We ran r2SCAN on LiBe3O2F3 in I-4m2, tetragonal and found that its theoretical density is 2.81 g/cc, its energy above the convex hull of competing phases is 71 meV atom⁻¹ and its E_coh per atom is 5.50 eV per atom.
We ran HSE06 on olivine-type LiScSiO4 and found that its atomic volume is 10.7 Å³ per atom. In experiments on LiScSiO4 (Pnma), the volume is 10.70 Å³/atom (diffraction).
We ran HSE06 on AgBiOI2 in P4/nmm, tetragonal and found that its calculated energy band gap is 1.29 eV.
When TiBAsO6 in P-1 is calculated with HSE06, the total magnetic moment per atom is 0.00 μB per atom.
We ran r2SCAN on 1T-LiTiSe2 and found that its total magnetic moment per atom is 0.25 μB per atom.
When ordered Rb0.5K0.5Cl in Fm-3m, cubic is calculated with r2SCAN, the enthalpy of formation is -2.19 eV per atom.
We ran r2SCAN+D4 on SbAsClF7 in P-1 and found that its theoretical density is 3.54 g/cc.
When EuZnGaO4 in R3m, rhombohedral is calculated with r2SCAN, the enthalpy of formation is -2.30 eV per atom.
When WAlB MAB phase is calculated with PBE, the bulk elastic modulus is 229 GPa.
When AlMoF6 in C2/m is calculated with r2SCAN+U, the maximum magnetic moment on an individual atom is 1.71 Bohr magnetons, the μ_0M_s is 0.00 T and the energy change from FM to the most stable non-FM ordering is -107 meV per magnetic atom.
When full-Heusler Ru2ZrSn is calculated with HSE06, the calculated smallest direct gap is 0.53 eV.
When PrIrAl4Si2 in P4/mmm, tetragonal is calculated with PBE, the enthalpy of formation is -0.60 eV per atom.